Simulation summary

pilsenite (Bi4Te3), -3% biaxial strain in the (0001) plane by PBE => volume per atom 35.2 A^3/atom; vs measured: unstrained Bi4Te3 (R-3m): volume = 34.22 Å³/atom (diffraction)
ordered Cd0.5Hg0.5S0.25Te0.75 (Pm, monoclinic), -2.4% biaxial strain in the (100) plane by PW91 => volume per atom 33.3 A^3/atom
GaYN2 (Cm) by PBE => crystallographic density Dx 5.404 g/cm^3, mean nearest-neighbour distance 2.033 Å, length of lattice vector a 11.87 Å, unit-cell edge length b 3.473 Å, unit-cell edge length c 5.777 Å, conventional unit cell angle β 105.6 °
CoO2Pt delafossite, +1.5% biaxial strain in the (11-20) plane by revPBE => density of states N(E) averaged over approximately EF ± 0.2 eV 0.200 states/eV per atom, average band velocity magnitude at EF 5.481 10⁵ m/s
ordered Sc0.8Al0.1In0.1N (R-3m, rhombohedral) by PBE => length of lattice vector a 3.191 Å, unit-cell edge length c 77.51 Å, crystallographic density Dx 4.674 g/cm^3, mean nearest-neighbour distance 2.240 Å, min. Sc–1NN distance 2.230 Å, longest center-to-vertex distance in the Sc coordination polyhedron 2.262 Å
bcc Fe (Im-3m), +2% biaxial strain in the (001) plane by LDA => volume per atom 10.6 A^3/atom; vs measured: unstrained Fe (Im-3m): volume = 11.78 Å³/atom (298 K, diffraction)
AlPN2 (P-6m2) by PBE+D3(BJ) (remark: without LO-TO splitting) => maximum zone-center phonon frequency (no LO-TO splitting) 843 cm-1
AsInMn2O6 (Cmcm, orthorhombic) by PBE+U => max. atomic spin moment ms 4.610 μB
KLaTi2O6 (Amm2) by HSE06 => calculated energy gap 3.38 eV
AlInO3 (R3, rhombohedral), -1.5% biaxial strain in the (0001) plane, other dimensions held by PBEsol+D3 => calculated direct gap Eg,dir 2.869 eV
Fe21In2P6 (Fm-3m) by PBE => net spin moment 1.45 μB/atom
Ba2SO (P4/mmm) by SevenNet-0 (machine-learned potential) => formation energy -2.17 eV/atom